DFT results

Within r²SCAN, triclinic K3Sb4O13B [P-1] is found to have an electron mass (at 14° from the normal to the ac plane) of 0.41 m_e, an electron mass (at 22° from a) of 0.44 m_e and an electron mass (at 17° from the normal to the ab plane) of 0.48 m_e.

Within r²SCAN, tetragonal NbTi4SiSb2 [I4/mcm] is found to have an electrons per atom (filled shells, Sb 5s) of 1.5, a band centre from the Fermi level (filled shells, Sb 5s) of -10.57 eV, an electrons per atom (filled shells, Sb 5p) of 3.6 and a band centre from the Fermi level (filled shells, Sb 5p) of -4.01 eV.

Within HSE, monoclinic Ag4SF2 [P2_1/m] is found to have a theoretical least direct gap of 1.00 eV, a theoretical band gap with spin-orbit coupling of 0.70 eV and a theoretical least direct gap with spin-orbit coupling of 0.97 eV.

Mo2FeGaN [P4/mmm] was studied in r²SCAN, where its colour CIELAB (L*) equals 81, its colour CIELAB (a*) equals -2, its colour CIELAB (b*) equals 6 and its colour CIELAB (C*) equals 6.

tetragonal AuMn [P4/mmm] was studied in r²SCAN, where its net magnetic moment equals 0.00 μB per atom.

Within r2SCAN+rVV10 shifted to the HSE06 gap, monoclinic Cs2PO4 [P2_1/m] is found to have a theoretical onset above band gap of 0.07 eV, an onset of direct absorption at 10 per μm of 1.57 eV, a direct absorption at 589 nm of 0.00 per μm and an efficiency of an ideal solar cell 0.5 μm thick by direct absorption of 19.6 %.

Within r2SCAN+rVV10, La6ZnN2 [I4/mmm] is found to have a field gradient Vzz (Zn) of 1.22 ×10²¹ V/m², a field gradient's asymmetry (Zn) of 0.00, a quadrupole coupling size (Zn) of 3.59 MHz, a highest NQR line (Zn) of 1.08 MHz, a field gradient Vzz (N) of -1.58 ×10²¹ V/m² and a field gradient's asymmetry (N) of 0.00.

tetragonal Zn5Au3Sr2 [P-4m2] was studied in r²SCAN, where its width of hyperbolic range equals 0.00 eV and its mean interband ε2 from 800 to 2500 nm equals 42.

BaZr2S4 [Cmcm] was studied in r²SCAN, where its states at the Fermi level per eV per atom of its element (Ba 5d) equals 0.053, its states at the Fermi level per eV per atom of its element (Zr 4d) equals 0.86 and its states at the Fermi level per eV per atom of its element (S 3p) equals 0.062.

Within r2SCAN+rVV10, Cs2RuO3 [P-62c] is found to have a quadrupole coupling size (O) of 2.35 MHz and a highest NQR line (O) of 0.691 MHz.

Ba3CeU2O9 [P3m1] was studied in r2SCAN+U shifted to the HSE06 gap, where its refractive index at long wavelengths equals 2.03, its electronic permittivity equals 4.14, its refractive index at 589 nm equals 2.13, its birefringence at long wavelengths equals 0.005, its birefringence at 589 nm equals 0.062 and its onset of direct absorption at 1 per μm equals 2.25 eV.

monoclinic CoP4O11 [P2_1/c] was studied in r2SCAN+U, where its volume equals 13.1 Å³ per atom. Experiment gives it a volume of 12.88 Å³/atom (diffraction).

Within r²SCAN, tetragonal AlIr5Sc2Si2 [P4/mbm] is found to have a field gradient Vzz (Sc) of 2.32 ×10²¹ V/m², a field gradient's asymmetry (Sc) of 0.33, a quadrupole coupling size (Sc) of 12.3 MHz, a highest NQR line (Sc) of 2.61 MHz, a field gradient Vzz (Al) of 0.25 ×10²¹ V/m² and a field gradient's asymmetry (Al) of 0.00.

Within r²SCAN, orthorhombic Ni4Nb [Imma] is found to have a formation energy of -0.17 eV per atom.

monoclinic C24H16O4 [C2] was studied in r2SCAN+rVV10 shifted to the HSE06 gap, where its refractive index at 589 nm (along b) equals 1.65, its refractive index at 589 nm (at 44° from a) equals 1.99 and its refractive index at 589 nm (at 34° from c) equals 2.18.

monoclinic Y6AsP2S3 [C2/m] was studied in r²SCAN, where its resistivity times mean free path along worst axis equals 20.8 ×10⁻¹⁶ Ω m².

tetragonal Ca4Sr2As3F2 [I4/mmm] was studied in r²SCAN, where its reflectance (450 nm) equals 29 %, its reflectance (550 nm) equals 21 %, its reflectance (633 nm) equals 17 % and its reflectance (650 nm) equals 18 %.

rhombohedral AgNa6F12 [R-3] was studied in r²SCAN, where its plasma frequency equals 0.24 eV, its rms Fermi velocity equals 0.58 ×10⁵ m/s, its resistivity times mean free path equals 549 ×10⁻¹⁶ Ω m², its lowest plasma frequency equals 0.23 eV, its highest plasma frequency equals 0.24 eV and its resistivity times mean free path along best axis equals 534 ×10⁻¹⁶ Ω m².

monoclinic KFeCr2O9 [P2_1/m] was studied in r2SCAN+U, where its nearest neighbours (O–O) equals 1.38 Å, its nearest neighbours (Cr–O) equals 1.58 Å, its nearest neighbours (Fe–O) equals 1.95 Å and its nearest neighbours (K–O) equals 2.76 Å.

Within r²SCAN, orthorhombic Ga3AgSr4 [Pmm2] is found to have a reflectance (450 nm) of 48 %, a reflectance (550 nm) of 46 %, a reflectance (633 nm) of 49 % and a reflectance (650 nm) of 50 %.

monoclinic C8H16Au2N8Ni [C2/m] was studied in r2SCAN+rVV10 shifted to the HSE06 gap, where its theoretical onset above band gap equals 0.43 eV, its onset of direct absorption at 10 per μm equals 3.52 eV, its direct absorption at 589 nm equals 0.00 per μm and its efficiency of an ideal solar cell 0.5 μm thick by direct absorption equals 4.5 %.

Within r2SCAN+U+rVV10, monoclinic C6H18N2O10Te2V2 [P2_1/c] is found to have an electron mass within layers of 8.8 m_e, an electron density of states mass of 13 m_e, an effective density of conduction states at 300 K of 1.1e+21 per cm³, a distance to the next conduction band of 0.00 eV, a hole mass of 6.1 m_e and a hole mass within layers of 4.0 m_e.

Within HSE, orthorhombic Sn3CaSr [Cmcm] is found to have a theoretical band gap of 0.00 eV.

monoclinic ZrTlF5 [P2_1/c] was studied in r²SCAN, where its shear modulus equals 18.8 GPa, its Young's modulus equals 50.0 GPa, its Poisson ratio equals 0.33, its density equals 6.18 g/cm³, its hydrostatic bulk modulus equals 45.8 GPa and its universal anisotropy index equals 9.0. Experiment gives ZrTlF5 (P21/c) a density of 6.12 g/cm³ (single crystal).